compound & space group & system & method & remark & highest phonon wavenumber at q = 0 (without LO–TO splitting) [1/cm] & experimental value \\
\hline
GaAl4P4As & R3m & at 6 GPa & r2SCAN & without LO-TO splitting & 508 & - \\
ordered Mg0.75Zn0.25O & P4/mmm, no. 123 & - & PBE & without LO-TO splitting & 591 & - \\
GeTeO4 & Cmmm & - & PET-OMat-S (machine-learned potential) & without LO-TO splitting & 632 & - \\
spinel cadmium aluminum oxide & Fd-3m, no. 227 & - & PBEsol & without LO-TO splitting & 763 & - \\
CoGeMnSi & P2_1, no. 4 & - & MACE-MPA-0 (machine-learned potential) & without LO-TO splitting & 346 & - \\
chalcopyrite CGSe & I-42d, no. 122 & under 2 GPa pressure & SevenNet-0 (machine-learned potential) & without LO-TO splitting & 229 & CuGaSe2 (chalcopyrite, I-42d) at ambient pressure: highest zone-centre phonon = 273 cm⁻¹ (single crystal, E mode, Raman) \\
AuW & Pm-3m, no. 221 & - & EAM (force field) & without LO-TO splitting & 140 & - \\
B2 RuTi & - & - & LDA & without LO-TO splitting & 233 & - \\
zinc-blende Si0.5Ge0.5 & - & biaxial ε_∥ = -0.8%, (110) plane & GFN1-xTB (tight binding) & without LO-TO splitting & 342 & Si0.5Ge0.5 (diamond-type random alloy, Fd-3m): highest zone-centre phonon = 490 cm⁻¹ (film, 300 K, Raman scattering) \\
AsTe & Fm-3m, no. 225 & - & PBE+D3 & without LO-TO splitting & 141 & - \\
L12 CuNi3 & - & under 2 GPa pressure & MACE-MPA-0 (machine-learned potential) & without LO-TO splitting & 269 & - \\
lanthanum scandium oxide & P2/m, no. 10 & - & PBEsol & without LO-TO splitting & 596 & - \\